First-principles data

Crystal, Space group, Method, Remark, Result, experiment
SnRb4O4(100) surface, I41/acd, r2SCAN meta-GGA, -, surface energy γ 0.08 J/m^2, -
monoclinic Ga2S3, Cc, HSE06 hybrid DFT, -, calculated bandgap energy 2.95 eV, band gap 3.2 eV
CuAg2AsS4, Pc, HSE06 hybrid DFT, -, volume per atom 21.4 Å³/atom, -
ordered Hf0.5Ti0.5N, R-3m, r2SCAN meta-GGA, -, r2SCAN logarithmically averaged phonon energy ħω_log 26.7 meV; intrinsic London penetration depth 37 nm; ξ_clean (r²SCAN) 51 nm; superconducting gap variation over the Fermi surface (r2SCAN) 49 %; r2SCAN product λ⟨ω²⟩ of EPC constant and mean square phonon frequency 1079 meV², -
WMo2Tc3Al, P42/mmc, r2SCAN meta-GGA, -, calculated bandgap energy 0.00 eV, -
Ta2ZrC3, Immm, r2SCAN meta-GGA, -, magnetic moment per atom 0.00 μ_B/atom, -
ScSb3O6, P21, "Meep, on r²SCAN+rVV10 with the gap of HSE06", -, wire-grid polarizer extinction ratio at 193 nm 37.8 dB; wire-grid polarizer transmittance at 193 nm 26 %, -
Au3PtH2, Cmcm, r²SCAN+D4, -, bulk modulus B 91 GPa, -
As3Cl7, P-1, G0W0 with the Bethe-Salpeter equation (from r²SCAN), -, calculated G0W0+BSE optical gap 2.46 eV; lowest direct exciton energy (G0W0+BSE) 2.48 eV; calculated binding energy of the exciton associated with the optical gap 1.72 eV, -
SrY3Te4, R3m, "r²SCAN, for the best-conducting or the mean polarisation", above a zero of ε1 at 2.07 eV that is too damped to count, ħω_p of the lowest plasmon (most conductive polarisation or polarisation average) 15.36 eV, -
α-PbO2-type GeO2, Pbcn, GGA-PBEsol, -, volume per atom 9.2 Å³/atom, GeO2 (P42/mnm): volume 9.22 Å³/atom (diffraction)
Sc6SiS5, C2/m, "r²SCAN, for the best-conducting or the mean polarisation", above a zero of ε1 at 1.78 eV that is too damped to count, ħω_p of the lowest plasmon (most conductive polarisation or polarisation average) 18.94 eV, -
AlCr12Rh7O48, R3, r²SCAN+U, -, bandgap calculated with spin–orbit coupling (SOC) 1.05 eV, -
Cs2BiVO6, P21/m, r2SCAN meta-GGA, -, formation enthalpy -1.81 eV per atom, -
Cu3ZnRe6AsTe3S7, R3c, "MPB, on r²SCAN with the gap of HSE06", -, min. pitch of two adjacent waveguides operating at 1310 nm 871 nm, -
BiSnIn, R3m, r²SCAN+rVV10, -, calculated density 8.53 g/cm3; decomposition energy ΔE_d (compound minus competing phases) 76 meV per atom; cohesive energy E_c 2.84 eV per atom; total density of states (TDOS) at E_F 0.48 per eV per atom, -